DFT results

| compound | symmetry | system | method | remark | result | observed |
|---|---|---|---|---|---|---|
| CoCuAl | P3m1 | - | EAM (force field) | doubtful: it relaxed to a cell whose proportions differ from the given one's by over 8% | volume 13 Å³/atom | - |
| ordered In0.25Ga0.75Se0.5S0.5 | P3m1 | Pb replacing Ga (Pb_{Ga}) (next to 1 In and 3 Se), 1 in 12 | HSEsol | doubtful | calculated widest gap near the Fermi level 0.563 eV; net spin moment of the cell 0.496 μB; largest spin moment on one atom 0.087 μB | - |
| SnSi11 | R3 | neutral Si-site vacancy (V_{Si}) (site 6 of 7), 48-atom cell | DFT-LDA | - | calculated gap between filled and empty levels 0.000 eV | - |
| ordered Cd0.25Hg0.75I0.5Br1.5 | Pmm2 | - | HSE06@PBE | - | calculated band gap 2.2 eV | - |
| willemite-II Si3N4 | I-43d | Al substituting for Si, 1 in 12 | DFT-LDA | - | net spin moment of the cell 1.001 μB; largest spin moment on one atom 0.034 μB | - |
| InN | - | - | revPBE+D3(BJ) | - | calculated widest gap near the Fermi level 0.208 eV; calculated gap between filled and empty levels 0.000 eV | band gap 0.7 eV (wurtzite, 298 K, approximate) |
| PtNiO4 | P2/m | - | DFT (PBE) | doubtful: it includes the strain energy of another functional's geometry | formation energy -0.6 eV/atom | - |
| AgCoAs4 | R-3m | Ge replacing As (Ge_{As}) (10-fold site), 25% Ge | DFT (PBE) | - | lattice constant a 4.163 Å; lattice constant c 22.12 Å; mean distance from the doped site to its 10 nearest neighbours 2.777 Å; change in volume per atom -0.916 % | - |
| Ta2YLaO8 | P2 | neutral Y-on-Ta antisite (Y_{Ta}) (site 1 of 2), 24-atom cell, from the pure elements | MACE-MPA-0 (machine-learned potential) | - | formation energy 3.5 eV | - |
| Zr3Ga2 | P4/mbm | (100) surface, 3.6 Å film | DFT (PBEsol) | - | surface energy 2.2 J/m2 | - |
| chalcopyrite GaLiTe2(110) slab | - | 6.8 Å film | DFT (PBE) | - | ionization energy 5.6 eV | - |
| PdK2Br4 | P4/mmm | - | DFT (PBEsol) | - | lattice constant a 7.328 Å; lattice constant c 4.271 Å | a = 7.403, c = 4.293 Å |
| Ni2Zn2SbAs | P4mm | Ga substituting for As, 1 in 4 | r2SCAN meta-GGA | - | density of states within about 0.4 eV of the Fermi level 0.345 states/eV per atom | - |
| SnBaF6(11-20) slab | R-3 | 7.6 Å film | r2SCAN meta-GGA | - | electron affinity 3.8 eV | - |
| InLiCs2Cl4 | P4mm | Se replacing Cl (Se_{Cl}) (next to 1 Li), 1 in 16 | PBE+D3 | doubtful: it includes the strain energy of another functional's geometry | substitution energy 3.4 eV | - |
| Cd2Hg2TeSe3 | P3m1 | - | Stillinger-Weber (force field) | - | shear modulus (Hill average) 22.28 GPa; Young's modulus (Hill average) 58.17 GPa; elastic constant C11 81.28 GPa; elastic constant C12 35.98 GPa; elastic constant C13 32.29 GPa; elastic constant C33 84.88 GPa | - |
| Ni5MnCo6Fe4 | Fmmm | - | DFT-LDA | doubtful | volume 10 Å³/atom | - |
| NiPtGeSi | Pmn2_1 | - | r2SCAN meta-GGA | doubtful: it includes the strain energy of another functional's geometry | formation energy -0.5 eV/atom | - |
| orthorhombic InS(010) slab | - | 16.0 Å film | DFT (PBEsol) | - | mean distance to the nearest neighbour 2.552 Å; distance between the film's outermost nuclei 13.29 Å; shortest distance between two atoms 2.526 Å | - |
| Cd4As2S(11-20) slab | P3m1 | 4.4 Å film | r2SCAN meta-GGA | - | ionization energy 5.4 eV | - |
| ordered In0.25Ga0.75Te0.5Se0.5 | P3m1 | neutral Te-site vacancy (V_{Te}) (site 1 of 2), 32-atom cell, from the pure elements | SevenNet-l3i5+D3(BJ) (machine-learned potential) | - | formation energy 2.2 eV | - |
| rutile HfO2(110) slab | - | 6.9 Å film | DFT (PBE) | - | surface energy 0.8 J/m2 | - |
| Na(001) slab | Pm-3n | 7.5 Å film | PW91 | - | density of states within about 0.2 eV of the Fermi level 0.430 states/eV per atom | - |
| Cu2SO4 | Fddd | - | r²SCAN+D3(BJ) | - | lattice constant a 4.318 Å; lattice constant b 10.90 Å; lattice constant c 14.50 Å | a = 4.748 Å (diffraction, on the paper's own axes) |